Calculated properties

| compound | symmetry | case | experimental value | method | remark | result |
|---|---|---|---|---|---|---|
| Pb$_{4}$SnSe$_{2}$STe$_{2}$ | Amm2 | - | - | hybrid DFT (HSE06) | doubtful: it includes the strain energy of another functional's geometry | alloy formation enthalpy from the I4mm parent compounds Pb$_{4}$SnSe$_{3}$Te$_{2}$ and Pb$_{4}$SnS$_{3}$Te$_{2}$ 5.730 meV atom⁻¹ |
| Y2SnN | P63/mmc | - | - | PET-OMat-S (machine-learned potential) | without LO-TO splitting | top zone-centre optical mode 410 1/cm |
| Ta$_{2}$Ge (100) surface | Pnma | t$_{film}$ = 6.8 Å | - | DFT (PBEsol) | - | workfunction 3.68 eV |
| NbPt2Pd6 | C2/m | (001) surface, 17.7 Å film | - | SCAN+rVV10 | - | DOS within ~0.2 eV of E$_{F}$ 0.879 states/eV per atom |
| Au$_{3}$Ag$_{2}$In$_{2}$ (100) surface | C2/m | t$_{film}$ = 11.8 Å | - | MACE-MPA-0 (machine-learned potential) | - | surface energy per unit area 0.55 J m⁻² |
| Mg$_{2}$La$_{3}$Ag | P4/mmm | substitutional Cu on the Ag site, sublattice concentration 1/4 | - | DFT (r2SCAN) | - | DOS within ~0.4 eV of E$_{F}$ 0.992 states/eV per atom |
| W$_{4}$CoCuAl$_{10}$ | P4/mmm | - | - | hybrid DFT (HSE06) | - | DOS within ~0.4 eV of E$_{F}$ 0.111 states/eV per atom; spin polarization near E$_{F}$ -11.27 %; maximum spin magnetic moment on a single atom 2.000 Bohr magnetons |
| Fe2CoGe | F-43m | - | a = 5.76 Å (polycrystal, 295 K, X-ray diffraction) | DFT (PBEsol) | - | lattice constant a 5.632 Å; ρ 9.046 g cm⁻³; nearest-neighbor distance averaged over all atoms 2.439 Å; mean nearest-neighbour (NN) distance of germanium for a coordination number of 8 2.439 Å |
| Ba$_{3}$Be$_{3}$AsP$_{2}$H$_{3}$ | R3 | - | - | DFT (r2SCAN) | - | E$_{form}$ -0.82 eV atom⁻¹ |
| HgAl2Ga2Sb4Te | Pm | - | - | DFT (PBEsol) | - | E$_{form}$ -0.11 eV atom⁻¹ |
| BaB$_{2}$HfO$_{6}$ | R$\bar{3}$ | substitutional Sc on the Hf site, sublattice concentration 1/4 | - | DFT (r2SCAN) | - | lattice constant a 5.176 Å; c lattice constant 16.77 Å; average of the 6 shortest interatomic distances from the doping site 2.093 Å; relative change in mean atomic volume 0.268 % |
| chalcopyrite CdSnP2 | I-42d | W substituting for Sn, 1 in 8 | - | DFT (PBEsol) | doubtful | substitution energy 1.77 eV |